Simulation summary

[PBEsol] EuSnN2 (P3m1), +0.8% biaxial strain in the (0001) plane (remark: doubtful): spin polarization ratio near the Fermi energy = 88.62 %
[PBEsol] ZrNbN2 (Fd-3m): V/N = 11 Å^3/atom
[r2SCAN+rVV10] Ca3CdO4 (P4/mmm): formation energy per atom = -2.8 eV per atom
[PBE+D3(BJ)] ordered In0.5Ga0.5Se (R3m): formation energy per atom = -0.5 eV per atom
[MACE-MPA-0 (machine-learned potential)] Co2AlNi (P-6m2): formation energy per atom = -0.1 eV per atom
[rVV10] GeBiIn3Te7 (P3m1): V/N = 33 Å^3/atom
[PBE+D3(BJ)] ReSSe (P-3m1): C33 = 69.40 GPa, C44 = 16.74 GPa, polycrystalline Poisson's ratio ν (Hill average) = 0.264
[PBEsol] Cd4SeTe3 (P1), Cm order with 42% unlike pairs: computed energy gap = 0.4 eV
[PET-OMat-S (machine-learned potential)] Ti3VSi4 (Pmmm), -1.2% uniaxial strain along [100]: V/N = 14 Å^3/atom
[PET-OMat-S (machine-learned potential)] AgAlO2 (R3m), at 4.5 GPa: V/N = 11 Å^3/atom [experiment: AgAlO2 (P63/mmc) at ambient pressure: volume = 11.09 Å³/atom (diffraction)]
[PBEsol] CoNiSi4 (C2/m), -1.5% biaxial strain in the (001) plane: first-shell Si bond distance (max.) = 2.750 Å, perpendicular strain ε⊥ along the (001) normal = 1.530 %
[LDA] ordered Sn0.5Ge0.5O2 (Cmmm): computed energy gap = 1.3 eV
[HSE06@PBE] Na2Sb2TeSe3 (Pm), -3% biaxial strain in the (001) plane, other dimensions held: computed direct band gap = 1.538 eV
[r2SCAN+D3(BJ)] Bi2Te3, sheet: me* = 0.13 m0
[HSE06@PBE] ordered In0.625Ga0.375Se (C2), on the lattice of In5Ga3Te8: computed direct band gap = 1.664 eV
[MACE-MPA-0 (machine-learned potential)] ScCo4Si (P-6m2): C44 = 67.16 GPa, polycrystalline Poisson's ratio ν (Hill average) = 0.320, longitudinal sound velocity vl (polycrystalline) = 6.146 km/s, S-wave velocity of the polycrystalline material = 3.162 km/s, elastic-constant Debye temperature TD = 448.5 K